[r2SCAN+D3(BJ)] ordered ZrSe1.5Te0.5 [Cm], two-dimensional (2D) nanosheet, layer count 2: calculated bandgap = 0.19 eV
[HSE12] V5Mo4Rh [P4/mmm], (110) surface, 6.4-Å-thick slab: calculated bandgap = 0.00 eV
[HISS] Mg4La2PtAg [Amm2], (010) surface, 6.6-Å-thick slab: calculated bandgap = 0.00 eV
[BEEF-vdW] Cs2ThIBr5 [I4mm]: calculated bandgap = 3.40 eV
[WC] Y2ScNiZn2 [P2/m]: calculated bandgap = 0.00 eV
[SCAN+rVV10] MgPb4Se5 [C2/m]: calculated bandgap = 0.78 eV
[r2SCAN+SOC] Sc5PtAu4 [P4/mmm], (110) surface, 9.4 Å film: calculated bandgap = 0.00 eV
[SCAN+rVV10] Sc4N2Se3 [C2/m]: calculated bandgap = 1.64 eV
[r2SCAN+rVV10] Y2Se3 [R-3c]: calculated bandgap = 2.38 eV
[HISS] SrGa2Al [Pnma], (010) surface, 10.4 Å film: calculated bandgap = 0.00 eV
[PBEsol] La3RuIn [P63/mmc], (10-10) surface, 6.5-Å-thick slab: calculated bandgap = 0.00 eV
[vdW-DF2] SrTe [P63/mmc]: calculated bandgap = 1.97 eV; vs experiment: SrTe (Fm-3m): smallest direct gap 3.6 eV (optical spectroscopy)
[HISS] Tl2HfSe3 [P21/m]: calculated bandgap = 1.36 eV
[WC] CsNa2TaSe3S [Cm]: calculated bandgap = 2.04 eV
[PBEsol+DMFT] CrIr2 [P-62m]: calculated bandgap = 0.00 eV
[HSE06] ordered Mo2As2.5P0.5 [Cm]: calculated bandgap = 0.00 eV
[r2SCAN+SOC] Ta5Mo2 [I4/mmm], (101) surface, 9.6 Å film: calculated bandgap = 0.00 eV
[HISS] YCuBC [P4/nmm], (100) surface, 7.1-Å-thick slab: calculated bandgap = 0.00 eV
[HSE06] TaNbPt4Al10 [Cmmm]: calculated bandgap = 0.00 eV
[HSEsol] Y8FeGa2 [C2/m]: calculated bandgap = 0.00 eV
[HISS] AuSn [Pnma]: calculated bandgap = 0.00 eV; vs experiment: AuSn (B8_1, P63/mmc): band gap 0 eV (a metal, no gap)
[r2SCAN+SOC] PtAuCuIn [I-4m2], (100) surface, 6.0-Å-thick slab: calculated bandgap = 0.00 eV
[HSE03] Ca2CdSb2 [Pnma], (010) surface, 9.2-Å-thick slab: calculated bandgap = 0.99 eV
[PBEsol] MgSc5Ir4 [P4/mmm], (101) surface, 12.3-Å-thick slab: calculated bandgap = 0.00 eV
[HSE06+D3(BJ)] Sn4PtS8Se2 [Cm], two-dimensional (2D) nanosheet, 1L: calculated bandgap = 2.05 eV
[r2SCAN+SOC] Pd3AuSb8 [R-3], (0001) surface, 3.8-Å-thick slab: calculated bandgap = 0.00 eV
[PBEsol] LiCN [Pnma]: calculated bandgap = 5.50 eV
[HSE06] SiC [R3m]: calculated bandgap = 2.26 eV; vs experiment: SiC (phase not stated): band gap 2.86 eV (298 K, one of two polymorphs)
[HISS] LaAg8Te6 [R-3]: calculated bandgap = 0.00 eV
[SCAN] ordered MgGe0.5Si0.5N2 [I-4]: calculated bandgap = 4.02 eV
[PBEsol] ordered Cd0.6Zn0.4S0.2Se0.8 [R3m], (11-20) surface, 6.2-Å-thick slab: calculated bandgap = 1.65 eV
[r2SCAN] MgPt5Al2 [I4/mmm]: calculated bandgap = 0.00 eV